Task: estimate the DFT-PBEsol result for monoclinic Ba2P7Br (P21/m, No. 11).
Answer: computed maximum gap around the Fermi energy 1.313 eV and computed E_gap (HOMO-LUMO) 1.313 eV

Q: What does hybrid DFT (HSE06) give for a neutral Te vacancy in BaSrTe2 (R-3m) (28-atom cell) (remark: doubtful: the moment doesn't fit the electron count, so bands are partly filled on this k-mesh)?
A: The computed maximum gap around the Fermi energy is 1.465 eV, the computed E_gap (HOMO-LUMO) is 0.000 eV, the total spin magnetic moment of the cell is 0.750 μB and the highest spin magnetic moment among all atomic sites is 0.021 μB.

Task: estimate the DFT (r2SCAN) result for In3AlP3As (R3m).
Answer: computed maximum gap around the Fermi energy 1.069 eV and computed E_gap (HOMO-LUMO) 1.069 eV

Task: estimate the DFT-PBEsol result for an As-for-Te substitution (site 1 of 2) in tetragonal LaYCu2O2Te2 (P4mm, No. 99) (1 out of 8).
Answer: computed maximum gap around the Fermi energy 1.135 eV and computed E_gap (HOMO-LUMO) 0.000 eV

Q: What does SOGGA give for an As-for-S substitution (site 2 of 3) in orthorhombic Sr2ZnS3 (Pnma, No. 62) (1 out of 24)?
A: The computed maximum gap around the Fermi energy is 1.315 eV and the computed E_gap (HOMO-LUMO) is 0.065 eV.

Q: What does DFT (r2SCAN) give for a Ge-for-B substitution in a sheet of AgBSe2 (1 out of 8)?
A: The computed maximum gap around the Fermi energy is 0.929 eV and the computed E_gap (HOMO-LUMO) is 0.378 eV.

Q: What does hybrid DFT (HSE06) give for a neutral S antisite on the Pb site (next to 5 S and 1 Se) in rhombohedral Pb7S6Se (R-3, No. 148) (28-site supercell)?
A: The computed maximum gap around the Fermi energy is 0.886 eV and the computed E_gap (HOMO-LUMO) is 0.886 eV.

In experiments on Al2SiO5 (P-1), the band gap is 9.4 eV (kyanite, 300 K, normal-incidence specular reflectance).
Q: What does evGW0@r²SCAN give for kyanite (Al2SiO5) (P-1, No. 2)?
A: The computed maximum gap around the Fermi energy is 9.101 eV and the computed E_gap (HOMO-LUMO) is 9.101 eV.

In experiments on undoped La4Ti3O12 (R-3), the band gap is 3.95 eV (powder, diffuse reflectance onset).
Q: What does hybrid DFT (HSE06) give for a P-for-O substitution (4-fold site) in rhombohedral La4Ti3O12 (R-3, No. 148) (1 out of 24)?
A: The computed maximum gap around the Fermi energy is 1.276 eV, the computed E_gap (HOMO-LUMO) is 1.276 eV, the total spin magnetic moment of the cell is 1 μB and the highest spin magnetic moment among all atomic sites is 0.542 μB.

Experiment gives InGa4N5 (alloy, P63mc) a band gap of 2.66 eV (film, 45 nm, band-edge photoluminescence peak).
Q: What does DFT (r2SCAN) give for a neutral H interstitial in InGa4N5 (Imm2) (30-atom cell)?
A: The computed maximum gap around the Fermi energy is 1.241 eV and the computed E_gap (HOMO-LUMO) is 0.000 eV.

Task: estimate the DFT (LDA) result for Rb2TiBrI5 (I4mm).
Answer: computed maximum gap around the Fermi energy 0.696 eV and computed E_gap (HOMO-LUMO) 0.696 eV

Task: estimate the optB88-vdW result for the neutral Ga vacancy (site 1 of 3) in monoclinic ordered CuGa0.75Al0.25O2 (P2/m, No. 10) (32-site supercell).
Answer: computed maximum gap around the Fermi energy 1.260 eV and computed E_gap (HOMO-LUMO) 0.000 eV

In experiments on undoped Hg2GeSe4 (low-temperature tetragonal, I-4), the band gap is 1.17 eV.
Q: What does hybrid DFT (HSE06) give for a Li-for-Hg substitution (site 2 of 2) in tetragonal Hg2GeSe4 (I-4, No. 82) (1 out of 10)?
A: The computed maximum gap around the Fermi energy is 1.388 eV and the computed E_gap (HOMO-LUMO) is 0.000 eV.

Task: estimate the hybrid DFT (HSE06) result for the neutral Sr vacancy in monoclinic Sr2MgPoO6 (C2/m, No. 12) (30-site supercell).
Answer: computed maximum gap around the Fermi energy 3.361 eV, computed E_gap (HOMO-LUMO) 0.000 eV, total spin magnetic moment of the cell 2 μB and highest spin magnetic moment among all atomic sites 0.649 μB

Task: estimate the HSE06+D3(BJ) result for a Bi-for-S substitution (next to 2 Sc and 1 Ta) in monoclinic ScTaS4 (P2/m, No. 10) (1 out of 16).
Answer: computed maximum gap around the Fermi energy 0.383 eV and computed E_gap (HOMO-LUMO) 0.000 eV

Q: What does r²SCAN+D3(BJ) give for the neutral Se vacancy (site 5 of 5) in trigonal ordered GaTe0.125Se0.625S0.25 (P3m1, No. 156) (48-site supercell)?
A: The computed maximum gap around the Fermi energy is 0.213 eV and the computed E_gap (HOMO-LUMO) is 0.213 eV.

Task: estimate the M05 result for a neutral P antisite on the N site (site 2 of 4) in trigonal ordered Ga0.5Al2.5N2P (P3m1, No. 156) (36-site supercell).
Answer: computed maximum gap around the Fermi energy 1.449 eV and computed E_gap (HOMO-LUMO) 1.449 eV

Q: What does vdW-DF3-opt2 give for the neutral Te vacancy (site 1 of 3) in triclinic SbGaTe3 (P-1, No. 2) (30-site supercell)?
A: The computed maximum gap around the Fermi energy is 0.294 eV and the computed E_gap (HOMO-LUMO) is 0.294 eV.

Q: What does optB88-vdW give for neutral interstitial F in monoclinic KSnFBr2 (P21/m, No. 11) (30-site supercell)?
A: The computed maximum gap around the Fermi energy is 2.539 eV and the computed E_gap (HOMO-LUMO) is 0.139 eV.

Task: estimate the B1WC result for Hg2Zn3S4Se (I-4m2).
Answer: computed maximum gap around the Fermi energy 1.466 eV and computed E_gap (HOMO-LUMO) 1.466 eV

Q: What does mBEEF give for the neutral F vacancy (4-fold site) in tetragonal RbLi2F3 (I4/mmm, No. 139) (30-site supercell)?
A: The computed maximum gap around the Fermi energy is 5.957 eV and the computed E_gap (HOMO-LUMO) is 1.116 eV.

Q: What does hybrid DFT (HSE06) give for a Cd-for-Ag substitution in rhombohedral RbK2Ag3Sb2 (R-3m, No. 166) (1 out of 12)?
A: The computed maximum gap around the Fermi energy is 1.577 eV and the computed E_gap (HOMO-LUMO) is 0.000 eV.

Task: estimate the PBE0+SOC result for an Al-for-In substitution (site 1 of 4) in triclinic ordered In0.8Ga0.2P0.4Sb0.6 (P1, No. 1) (1 out of 16).
Answer: computed maximum gap around the Fermi energy 0.940 eV and computed E_gap (HOMO-LUMO) 0.940 eV

Q: What does MN12-L give for TlCdF2Cl (P4mm)?
A: The computed maximum gap around the Fermi energy is 3.242 eV and the computed E_gap (HOMO-LUMO) is 3.242 eV.

Q: What does DFT (r2SCAN) give for an Ag-for-Cu substitution in monoclinic Pt2CuS4 (P2/m, No. 10) (with 25% silver)?
A: The computed maximum gap around the Fermi energy is 0.297 eV and the computed E_gap (HOMO-LUMO) is 0.297 eV.

Task: estimate the hybrid DFT (HSE06) result for a P-for-Si substitution (site 1 of 2) in monoclinic CsSiTe3 (Cc, No. 9) (1 out of 8).
Answer: computed maximum gap around the Fermi energy 0.544 eV and computed E_gap (HOMO-LUMO) 0.000 eV

In experiments on YTiO3 (Pnma), the band gap is 1.0 eV (orthorhombic perovskite, Mott gap).
Q: What does vdW-DF2 give for perovskite YTiO3?
A: The computed maximum gap around the Fermi energy is 3.033 eV and the computed E_gap (HOMO-LUMO) is 0.000 eV.

Task: estimate the r²SCAN0 result for rhombohedral MgPb3S4 (R-3m, No. 166).
Answer: computed maximum gap around the Fermi energy 1.595 eV and computed E_gap (HOMO-LUMO) 1.595 eV

Experiment gives undoped AgNCO (Cmcm) an optical gap of 4.0 eV (optical).
Q: What does MN15 give for Si substituting for O in AgNCO (Cmcm) (8.33% Si) (remark: doubtful)?
A: The computed maximum gap around the Fermi energy is 2.632 eV.

Q: What does SOGGA11-X give for a Cr-for-Pt substitution in triclinic CuPtF6 (P-1, No. 2) (1 out of 6) (remark: doubtful)?
A: The computed maximum gap around the Fermi energy is 4.957 eV.

Task: estimate the DFT (LDA) result for rhombohedral Pb3SnTe4 (R-3m, No. 166).
Answer: computed maximum gap around the Fermi energy 0.567 eV and computed E_gap (HOMO-LUMO) 0.567 eV

Q: What does HSE06+D3(BJ) give for N substituting for O (site 4 of 4) in C2HO2 (P21/m) (1 in 16)?
A: The computed maximum gap around the Fermi energy is 2.847 eV, the computed E_gap (HOMO-LUMO) is 0.848 eV, the total spin magnetic moment of the cell is 1 μB and the highest spin magnetic moment among all atomic sites is 0.397 μB.